{"formula": "monoclinic Rb₂NaRhI₂Br₄", "sg": "C2/m, no. 12", "xc": "DFT (r2SCAN)", "remark": "doubtful", "conduction-band effective mass [m_0]": 1.20}
{"formula": "trigonal GaGeO₃", "sg": "P3̄1m, no. 162", "xc": "DFT (r2SCAN)", "theoretical smallest direct gap [eV]": 3.061}
{"formula": "tetragonal CaPdAl₆", "sg": "P4/mmm, no. 123", "case": "(001) in-plane biaxial strain of -1.6%", "xc": "HISS", "theoretical band-gap energy [eV]": 0.00}
{"formula": "TaAgAl", "sg": "P4/nmm", "xc": "PET-OMat-S (machine-learned potential)", "remark": "without LO-TO splitting", "highest Γ-point phonon frequency [cm-1]": 252}
{"formula": "HfZrSe2Te2", "sg": "C2/m", "case": "-2.4% biaxial strain in the (100) plane", "xc": "HSE06+D3(BJ)", "theoretical band-gap energy [eV]": 0.00}
{"formula": "rhombohedral Cd₃Hg₂Te₅", "sg": "R3m, no. 160", "xc": "DFT (r2SCAN)", "cell length a [Å]": 4.644, "c lattice constant [Å]": 56.77, "crystal density [g/cm^3]": 6.466, "average nearest-neighbor distance ⟨d_NN⟩ [Å]": 2.841}
{"formula": "hexagonal LaPtP", "sg": "P6̄m2, no. 187", "xc": "hybrid DFT (HSE06)", "E_f [eV atom⁻¹]": -1.59}
{"formula": "tetragonal SrNi₂As₂", "sg": "I4/mmm, no. 139", "case": "(100) in-plane biaxial strain of -1.5%", "xc": "DFT (PBEsol)", "c lattice constant [Å]": 9.987, "crystal density [g/cm^3]": 7.040, "average nearest-neighbor distance ⟨d_NN⟩ [Å]": 2.503, "shortest Sr–X distance (X in the first shell) [Å]": 3.200, "d_max from Sr to its first coordination shell [Å]": 4.140, "lattice strain perpendicular to the (100) planes [%]": 0.719, "experiment": "unstrained SrNi2As2 (ThCr2Si2-type tetragonal, I4/mmm): a = 4.154, c = 10.29 Å (300 K)"}
{"formula": "tetragonal Pt₂Cu₅Ni", "sg": "I4/mmm, no. 139", "xc": "EAM (force field)", "remark": "without LO-TO splitting", "highest Γ-point phonon frequency [cm-1]": 283}
{"formula": "MgZn4S3Te2", "sg": "I-4m2", "xc": "DFT (r2SCAN)", "conduction-band effective mass [m_0]": 0.18}
{"formula": "tetragonal As₃O₄I", "sg": "P4/mmm, no. 123", "xc": "MACE-MPA-0 (machine-learned potential)", "remark": "without LO-TO splitting", "highest Γ-point phonon frequency [cm-1]": 495}
{"formula": "MgYSiGe2", "sg": "P3m1", "case": "on the lattice of MgYGaGe2", "xc": "WC", "theoretical band-gap energy [eV]": 0.00}
{"formula": "orthorhombic WCoRu", "sg": "Imm2, no. 44", "xc": "PET-OMat-S (machine-learned potential)", "mean atomic volume [Å^3/atom]": 13.6}
{"formula": "SrCuIrGe2", "sg": "I-4m2", "xc": "vdW-DF-cx", "average DOS within approximately ±0.2 eV of the Fermi level [states/eV per atom]": 0.511}
{"formula": "orthorhombic ScIr₂AgB₂", "sg": "Cmmm, no. 65", "xc": "PET-OMat-S (machine-learned potential)", "lowest q = 0 optical phonon frequency ν_opt (minus sign if imaginary) [cm-1]": -54.79}
{"formula": "tetragonal W₂IrRh", "sg": "P4/mmm, no. 123", "xc": "DFT (r2SCAN)", "remark": "without LO-TO splitting", "highest Γ-point phonon frequency [cm-1]": 191}